Within r2SCAN, tetragonal ordered Sc0.5In0.5N [P4/mmm] (+0.5% [110] uniaxial strain) is found to have a mean atomic volume of 12.1 Å³ per atom.
Within PET-MAD-S 1.6 (machine-learned potential), trigonal Na2LiClBr2 [P3m1] (remark: without LO-TO splitting) is found to have a highest phonon wavenumber at q = 0 (without LO–TO splitting) of 299 cm⁻¹.
Within PET-OMat-S (machine-learned potential), trigonal FeCoO2 [P-3m1] is found to have an energy difference ΔE with respect to the P3m1 ordered configuration of -0.369 meV atom⁻¹.
Within PET-OMAD-S (machine-learned potential), orthorhombic BaPbAsI [Pmm2] is found to have a heat of formation of -0.66 eV per atom.
rhombohedral ordered InTe0.5Se0.5 [R3m] was studied in RPBE+D3, where its heat of formation equals -0.45 eV per atom.
Within PET-OMat-S (machine-learned potential), monoclinic Zr2SnPtS8 [C2/m] (C2/m ordering, 33% unlike pairs) is found to have an E_rel (reference: C2/m ordering, 67% unlike pairs) of -25.90 meV atom⁻¹.
Within SevenNet-0 (machine-learned potential), orthorhombic lead zirconate titanate 50/50 [Pmm2] (-3% [010] uniaxial strain) is found to have a mean atomic volume of 14.6 Å³ per atom.
Sr2PdHgO4 [P4/mmm] was studied in PBEsol, where its mean atomic volume equals 17.8 Å³ per atom.
cubic palladium [Fm-3m] (pressurized to 6 GPa) was studied in revTPSS, where its density of states within about 0.2 eV of the Fermi energy equals 2.022 states/eV per atom and its average Fermi velocity equals 3.096 10⁵ m/s.
Within r2SCAN, tetragonal NaAg2SbTe4 [I-42m] (remark: doubtful: it includes the strain energy of another functional's geometry) is found to have a heat of formation of -0.24 eV per atom.
Within MACE-MPA-0 (machine-learned potential), monoclinic IrPt3Si4 [Pm] (under biaxial strain of -1.5% in the (001) plane) is found to have an E_strain of 6.528 meV atom⁻¹ and a direction-averaged in-plane stress σip (positive for tension) of -4.738 GPa.
orthorhombic CuCrTiSe4 [Ima2] was studied in BLYP, where its maximum local spin moment equals 2.972 μB.
Within PBEsol, monoclinic Ru2SnSeS2 [Pc] (+3% [010] uniaxial strain) is found to have a maximum distance from S to its first-shell neighbors of 2.555 Å and a strain averaged over the two transverse directions of -0.734 %.
Within PBEsol, rhombohedral Ge2Si3C3Sn2 [R3m] (under biaxial strain of -2% in the (0001) plane) is found to have a perpendicular strain ε⊥ along the (0001) normal of 0.996 %.
Within LDA, trigonal Cd2ZnSe3 [P3m1] is found to have a C33 of 103.2 GPa, a C44 of 16.85 GPa, a Poisson's ratio (Hill) of 0.352, a polycrystalline longitudinal sound velocity of 3.876 km/s, a speed of sound (shear waves, polycrystal) of 1.851 km/s and an elastic-constant Debye temperature TD of 210.5 K.
Within PET-OMat-S+D3(BJ) (machine-learned potential), rutile stannic oxide is found to have a mean atomic volume of 12.4 Å³ per atom. Experiment gives it a volume of 11.92 Å³/atom (diffraction).
hcp Ru [P63/mmc] was studied in PBEsol, where its density of states within about 0.2 eV of the Fermi energy equals 0.765 states/eV per atom, its average Fermi velocity equals 7.001 10⁵ m/s and its melting point equals 2700 K. Experimentally, Ru (P63/mmc) has a melting point of 2310 °C (cph).
monoclinic Au2Ni3Sn2 [Cm] (-0.8% [010] uniaxial strain) was studied in PBE, where its lattice parameter along the a axis equals 11.76 Å, its b-axis lattice constant equals 4.040 Å, its lattice parameter c equals 5.352 Å, its crystal density equals 11.30 g cm⁻³, its average nearest-neighbor distance equals 2.553 Å and its shortest Ni–neighbor distance in the first coordination shell equals 2.460 Å.
orthorhombic HfTa3Si4 [Pmm2] was studied in PBE, where its mean atomic volume equals 16.5 Å³ per atom.
tetragonal TaW6 [I4/mmm] (under biaxial strain of -1.5% in the (001) plane) was studied in PET-MAD-S 1.6 (machine-learned potential), where its E_strain equals 9.521 meV atom⁻¹ and its direction-averaged in-plane stress σip (positive for tension) equals -6.449 GPa.
Ba2TiSnO6 [P4/mmm] was studied in PBEsol, where its lattice parameter along the a axis equals 5.720 Å, its lattice parameter c equals 4.068 Å, its crystal density equals 6.702 g cm⁻³, its average nearest-neighbor distance equals 2.164 Å, its shortest O–neighbor distance in the first coordination shell equals 1.964 Å and its maximum distance from O to its first-shell neighbors equals 2.081 Å.
Within vdW-DF2, monoclinic NaVO2 [C2/m] is found to have a maximum local spin moment of 1.596 μB. In experiments on NaVO2 (C2/m), the ordered moment is 0.98 μB (powder, for V).
hexagonal ordered W0.75Mo0.25Te2 [P-6m2] was studied in rVV10, where its C33 equals 50.63 GPa, its C44 equals 16.99 GPa and its Poisson's ratio (Hill) equals 0.218.
Within PBEsol, tetragonal Ti2CoCu [P4/mmm] (under biaxial strain of -0.5% in the (100) plane) is found to have a density of states within about 0.2 eV of the Fermi energy of 1.284 states/eV per atom, an average Fermi velocity of 2.437 10⁵ m/s, a spin polarisation near the Fermi level of -0.64 %, an E_strain of 0.214 meV atom⁻¹ and a direction-averaged in-plane stress σip (positive for tension) of -0.344 GPa.